| compound | symmetry | theory | calculated band gap [eV] | measured |
|---|---|---|---|---|
| orthorhombic TiLi2TeO6 | Pnn2 | HSE06 | 4.33 | band gap 3.67 eV |